[DFT-PBE] ordered AuCl0.5Br0.5 (space group Amm2, no. 38) (remark: doubtful: it relaxed to a cell whose proportions differ from the given one's by over 8%): cell volume per atom = 23.9 Å^3/atom
[DFT-PBEsol] GaNbCS (space group R3m): cell volume per atom = 13.4 Å^3/atom
[DFT-PBEsol] La4Y2O9 (space group R3, no. 146) (remark: without LO-TO splitting): highest-frequency Γ mode without LO–TO splitting = 542 cm-1
[PET-MAD-S 1.6 (machine-learned potential)] Cs2ZrWCl6 (space group P-3m1) (remark: without LO-TO splitting): highest-frequency Γ mode without LO–TO splitting = 281 cm-1
[DFT-PBE] Co2Ni2GeSi (space group P-6m2, no. 187), in the unit cell of Pd2Ni2GeSi: average nearest-neighbour interatomic distance = 2.437 Å, mean distance d_avg of the 14 nearest atoms from the Co site = 2.731 Å
[CHGNet 0.3.0 (machine-learned potential)] AlB7N8 (space group Cm, no. 8), under biaxial strain of +1% in the (001) plane: energy relative to the unstrained structure = 2.262 meV/atom, mean biaxial stress (tension positive) = 5.555 GPa
[PET-OMat-S (machine-learned potential)] MnFePd2 (space group P4/mmm, no. 123) (remark: not the ground state): cell volume per atom = 14.4 Å^3/atom
[rVV10] body-centered tetragonal elemental tin (space group I4/mmm, no. 139): DOS within ~0.4 eV of EF = 0.575 states/eV per atom, ΔE with respect to the β-tin structure = 19.27 meV/atom
[r2SCAN+rVV10] GePdNi2Si4 (space group Pm, no. 6), in the unit cell of PtPdNi2Si4: DOS within ~0.2 eV of EF = 0.369 states/eV per atom
[vdW-DF-C09] LiFeN (space group P63mc, no. 186), under uniaxial strain of +0.75% in the [0001] direction: minimum optical phonon frequency ω_min at the Γ point (imaginary modes negative) = 76.67 cm-1
[PBE+D3(BJ)] CdZnTe2 (space group P-4m2), -1.2% biaxial strain in the (110) plane: cell volume per atom = 31.0 Å^3/atom
[SevenNet-l3i5 (machine-learned potential)] CoAgAs4 (space group P21/c, no. 14): ΔEf = -0.08 eV atom⁻¹
[DFT-PBE] LiScNbS4 (space group P2/m, no. 10) (remark: doubtful: it includes the strain energy of another functional's geometry): ΔEf = -1.40 eV atom⁻¹
[DFT-PBEsol] NbTiMoN3 (space group Amm2, no. 38): DOS within ~0.2 eV of EF = 0.126 states/eV per atom
[DFT-r2SCAN] AuCu3-type YSn3 (space group Pm-3m, no. 221): ν (Hill average) = 0.371, polycrystalline P-wave velocity = 3.483 km/s, aggregate shear-wave velocity VS = 1.579 km/s, elastic-constant Debye temperature TD = 179.1 K; vs lab value: Debye temperature = 210 K (calorimetric)
[DFT-PBE] PbSi9 (space group I-4) (remark: doubtful): ε∞ (isotropic average) = 15.64, mean long-wavelength refractive index = 3.955
[PET-OMAD-S (machine-learned potential)] ZrV2N3 (space group I4/mmm): cell volume per atom = 9.8 Å^3/atom
[WC] lead zirconium oxide (space group Pm-3m, no. 221), at a pressure of 5 GPa: CBM effective mass = 0.26 m_0
[DFT-PBE] ordered Hf0.5Zr0.5 (space group P-6m2, no. 187), at a pressure of 3 GPa: DOS within ~0.2 eV of EF = 0.896 states/eV per atom, Fermi velocity averaged over the Fermi surface = 3.096 10⁵ m/s
[HSE06@PBE] YInGa2Al2P6 (space group Cm, no. 8): theoretical band gap Eg = 2.00 eV
[SevenNet-0 (machine-learned potential)] PtPdFe2 (space group C2/m, no. 12): compression modulus = 176 GPa
[HSE06@PBE] CdIn2Se4 (space group Aem2), on the lattice of ZnIn2Se4: theoretical band gap Eg = 1.44 eV; vs lab value: unstrained CdIn2Se4 (α, P-42m): band gap = 1.61 eV (83 K, indirect, photoconductivity)
[TPSS] rock-salt zirconium(III) nitride: cell volume per atom = 12.1 Å^3/atom; vs lab value: volume = 11.99 Å³/atom (diffraction)
[DFT-PBEsol] ordered WSe1.75S0.25 (space group Cm, no. 8) (remark: doubtful: it includes the strain energy of another functional's geometry): ΔEf = -0.60 eV atom⁻¹
[DFT-PBE] ordered W0.5Mo0.5 (space group R-3m, no. 166): DOS within ~0.2 eV of EF = 0.780 states/eV per atom
[HSEsol] HgAl2S4 (space group P-42m): theoretical Eg^dir = 2.468 eV
[DFT-PBE] Mn6AlSn (space group P-6m2, no. 187) (remark: not the ground state): theoretical band gap Eg = 0.00 eV
[PET-OMAD-S (machine-learned potential)] TiMoSeS (space group P3m1, no. 156), under uniaxial strain of -0.75% in the [11-20] direction: cell volume per atom = 14.9 Å^3/atom
[DFT-PBE] elemental selenium (space group Pm-3m, no. 221): compression modulus = 71 GPa; vs lab value: Se (phase not stated): bulk modulus = 9.1 GPa (298 K, isothermal)
[DFT-PBEsol] La2TiAlS6 (space group P4/mmm, no. 123): density of states at the Fermi level = 0.432 states/eV per atom
[DFT-HSE06] Ti2N2ClBr, freestanding sheet (remark: doubtful): EA = 5.48 eV
[PET-OMat-S+D3(BJ) (machine-learned potential)] ordered InSe0.75S0.25 (space group P3m1, no. 156), ordered, space group P3m1, 0% unlike pairs: second-order elastic constant C44 = 9.55 GPa, frequency of the highest optical mode at Γ in the computed cell = 266.0 cm-1, energy measured from that of the P3m1 ordering with an unlike-pair fraction of 17% = -0.456 meV/atom